| compound | space group | functional | result | measured |
|---|---|---|---|---|
| Ni5Zr3Te6 | P31m | r2SCAN+rVV10 | ρ 6.88 g/cm3; energy relative to competing phases 66 meV atom⁻¹; E$_{coh}$ per atom 4.72 eV per atom; N(E$_{F}$) 0.08 per eV per atom | - |
| Ca2AlAsO6 | P21/c | HSE06 | calculated minimum direct band gap 4.81 eV; ρ 4.61 g/cm3 | - |
| monoclinic CuI$_{2}$Cl | Cm, #8 | r2SCAN+rVV10 | net magnetization 0.00 μ_B/atom | - |
| LuTaO4 | P2/c | PBE | net magnetization 0.00 μ_B/atom | - |
| orthorhombic NiRh$_{2}$O$_{4}$ | Imma, #74 | r2SCAN+U | energy gain of the FM state over the most stable alternative spin configuration -5 meV per magnetic atom | - |
| cubic Ti$_{2}$IrSi | Fm-3m, #225 | r2SCAN | maximum atomic magnetic moment μ$_{max}$ 0.71 μB; μ$_{0M}$ 0.42 T; absolute DOS spin polarization at E$_{F}$ 34 %; energy gain of the FM state over the most stable alternative spin configuration 11 meV per magnetic atom | - |
| Li5(CN2)N | P3m1 | r2SCAN | cell volume per atom 9.6 Å³/atom | - |
| rhombohedral Li$_{4}$MgN$_{2}$ | R-3m, #166 | r2SCAN | net magnetization 0.00 μ_B/atom | - |
| BaCa2(O2)3 | P63/mcm | r2SCAN | net magnetization 0.00 μ_B/atom | - |
| tetragonal RbInPb | P4/nmm, #129 | r2SCAN | E$_{f}$ -0.30 eV per atom | - |
| orthorhombic PbMgCdO$_{4}$ | Cmc2$_{1}$, #36 | r2SCAN | cell volume per atom 12.1 Å³/atom | - |
| CuFeCl4 | P-42c | r2SCAN | cell volume per atom 24.7 Å³/atom | - |
| orthorhombic Y$_{2}$Rh$_{3}$Sn$_{5}$ | Cmc2$_{1}$, #36 | PBE | E$_{f}$ -0.71 eV per atom | - |
| perovskite KCuF$_{3}$ | I4/mcm, #140 | PBEsol | bandwidth of the frontier d states 2.57 eV; largest hopping integral in the frontier d bands 0.383 eV; dimensionality of the strong-hopping network 3; energy spread of the frontier d-orbital levels 1.11 eV | - |
| monoclinic TaBr$_{5}$ | C2/m, #12 | rev-vdW-DF2 | cell volume per atom 31.0 Å³/atom | - |
| monoclinic MnFe$_{2}$IrO$_{8}$ | C2/m, #12 | r2SCAN | E$_{f}$ -1.43 eV per atom | - |
| tetragonal LuMgPb | I4/mmm, #139 | r2SCAN | E$_{f}$ -0.44 eV per atom | - |
| 9R-BaRuO$_{3}$ | R-3m, #166 | PBE | E$_{f}$ -1.81 eV per atom | - |
| orthorhombic Ca$_{2}$MnO$_{3}$ | Fddd, #70 | HSE06 | E$_{f}$ -2.60 eV per atom | - |
| rhombohedral Na$_{3}$Cu$_{7}$S$_{7}$ | R3m, #160 | r2SCAN | cell volume per atom 17.0 Å³/atom | - |
| orthorhombic LiSrBi | Pnma, #62 | r2SCAN | calculated bandgap 0.98 eV | - |
| orthorhombic SrIn$_{2}$S$_{4}$ | Cmcm, #63 | r2SCAN+rVV10 | cell volume per atom 22.5 Å³/atom | SrIn2S4 (Fddd): volume = 25.66 Å³/atom (diffraction) |
| orthorhombic Zr$_{2}$TiFe$_{3}$Si$_{3}$ | Ima2, #46 | r2SCAN | E$_{f}$ -0.66 eV per atom | - |
| monoclinic RbTiTaO$_{5}$ | P2$_{1}$/m, #11 | r2SCAN | ρ 5.24 g/cm3; energy relative to competing phases 15 meV atom⁻¹; E$_{coh}$ per atom 6.49 eV per atom | - |